Calculated properties

When Pd12CuSn3 (P4/mmm) is calculated with r²SCAN (remark: doubtful: it includes the strain energy of another functional's geometry), the enthalpy of formation is -0.36 eV atom⁻¹.
When CoAgInBi (Pmn21) is calculated with GGA-PBEsol, the enthalpy of formation is 0.18 eV atom⁻¹.
When ordered Ta0.5Nb0.5O2 (Pmn21) is calculated with r²SCAN, the enthalpy of formation is -2.83 eV atom⁻¹.
We ran r2SCAN+D3(BJ)-ATM on Au2GeO3 (Imm2) (remark: doubtful: it includes the strain energy of another functional's geometry) and found that its enthalpy of formation is -0.57 eV atom⁻¹.
We ran SOGGA on TiCo2Ge (P42/mmc) (remark: doubtful: it includes the strain energy of another functional's geometry) and found that its enthalpy of formation is -0.40 eV atom⁻¹. Experiment gives TiCo2Ge (Fm-3m) a formation enthalpy of -237 kJ/mol (give or take 0.039, at 298 K, by direct synthesis calorimetry).
We ran HSE on Pt2Pd3Ni3 (Pmmm) (remark: doubtful) and found that its enthalpy of formation is -0.25 eV atom⁻¹.
We ran SevenNet-l3i5 (machine-learned potential) on cubic double perovskite strontium aluminum tantalate and found that its enthalpy of formation is -3.07 eV atom⁻¹.
We ran MS0 on MgSc4Co5 (P4/mmm) (remark: doubtful: it includes the strain energy of another functional's geometry) and found that its enthalpy of formation is -0.28 eV atom⁻¹.
When Ag2AuAl (P4/mmm) is calculated with r²SCAN, the enthalpy of formation is -0.06 eV atom⁻¹.
We ran r²SCAN on LiSn2Cl5 (P1) (remark: doubtful: it includes the strain energy of another functional's geometry) and found that its enthalpy of formation is -1.32 eV atom⁻¹.
We ran DFT-LDA on Cd3Zn2Se3TeS (Cm) (remark: doubtful: it includes the strain energy of another functional's geometry) and found that its enthalpy of formation is -0.53 eV atom⁻¹.
When Ta2W3Ge (Cmmm) is calculated with GGA-PBEsol, the enthalpy of formation is 0.03 eV atom⁻¹.